[a calculation of effective masses (r²SCAN on HSE06's structure, without spin-orbit coupling)] AsBrGa2Se in #31: mh* along the lightest direction = 0.13 mₑ, vertical energy spacing from the valence band edge to the next band below = 0.36 eV, minimum energy separation to the next conduction band for states near the CBM = 0.51 eV, closest approach in energy of the top valence band to the next lower band around the VBM = 0.28 eV, larger of the average electron and hole effective masses in r2SCAN = 0.34 mₑ
[r²SCAN] TaC in P63/mmc: width of the spectral range with hyperbolic behavior = 0.00 eV, metric chroma (C*) = 8, lightness L* = 80, a* = -3, color coordinate b* = 7, smallest principal value of ħω_p = 3.29 eV
[PBEsol, from the optical spectrum] SrGa7P in I4mm, wavelength: 532, thickness: 10: ωp,intra = 4.80 eV
[r²SCAN] ytterbium thioaluminate (YbAl2S4) in #66: formation energy from the elements = -1.6 eV per atom
[optB86b-vdW] BiO4Tl5 in #12: average volume per atom = 21 Å³ per atom
[r²SCAN+rVV10] I2Sr7Tl6 in #139: magnetic moment = 0.0 μ_B/atom
[HSE] As2Pt4Se3Sn3 in #146: calculated E_gap = 0.5 eV
[r²SCAN] DyAlO3 in P63/mmc: average volume per atom = 12 Å³ per atom
[r²SCAN+rVV10] NaYHgS3 in P21/m (remark: without LO-TO splitting): highest Γ-point phonon frequency = 389 cm⁻¹
[r²SCAN+rVV10] Bi4BrI3 in #36: theoretical density = 6.92 g/cm³, energy above the convex hull of competing phases = 14 meV per atom, cohesion energy = 2.38 eV per atom
[r²SCAN, from the Fermi surface] Lu2Ni2Al in Immm: average unscreened plasma frequency = 4.29 eV
[r²SCAN] B2 CaHg: formation energy from the elements = -0.6 eV per atom [measured: formation enthalpy -114 kJ/mol (298 K, Knudsen effusion mass spectrometry)]
[Boltzmann equation in PET-MAD, on a structure that the potential relaxed and DFT didn't] AsBe2Na2P in #187, temperature: 300: relative weight of the Wigner coherence term in κ_lat at 300 K (BTE with an ML interatomic potential) = 1 %, 4-phonon scattering normalised by total scattering for heat-transporting modes at 300 K (phonon Boltzmann equation, MLFF) = 22 %, phonon MFP at 50% of cumulative κL at 300 K from the Boltzmann transport equation with an MLIP = 25.0 nm
[PBEsol, quasi-harmonic to first order] NiMnN in P4/mmm: orientationally averaged linear TEC α at T = 300 K (GGA-PBEsol) = 6.6 ppm/°C, average αL (PBEsol, 300–1000 K) = 8.0 ppm/°C, PBEsol Grüneisen parameter γ at 300 K = 1.27
[r²SCAN+rVV10] ClSSm in #59: static k value = 15
[GW (G0W0@r²SCAN)] Cs3O4Rb in #5, start: r²SCAN: calculated E_gap = 4.2 eV
[rev-vdW-DF2] F4H3NO in #146: theoretical density = 1.47 g/cm³, energy above the convex hull of competing phases = 0 meV per atom
[r²SCAN+D4] Cl2HfSe in #71: average volume per atom = 27 Å³ per atom
[HSE06+D3] GeKPt4 in #187: formation energy from the elements = -0.3 eV per atom
[r²SCAN+rVV10] Cl3Li3MgTe in #160: calculated E_gap = 2.9 eV
[r²SCAN] Ag2Cs2Te4Zr in #132: formation energy from the elements = -1.0 eV per atom
[derived from HSE06 and from r²SCAN's bands fitted to HSE06's (with spin-orbit coupling)] BeO in Pnnm, temperature: 300, bands: hse06, carriers: holes, doping: 19: calculated band gap with SOC = 9.40 eV [measured: BeO (wurtzite, P63mc): band gap 10.6 eV]
[vdW-DF3-opt2] β-As2Te3 in R-3m: average volume per atom = 28 Å³ per atom [measured: As2Te3 (C2/m): volume 28.25 Å³/atom (diffraction)]
[r²SCAN+rVV10] CuAu-ordered GaInP2 in #115: theoretical density = 4.51 g/cm³, energy above the convex hull of competing phases = 28 meV per atom, cohesion energy = 3.60 eV per atom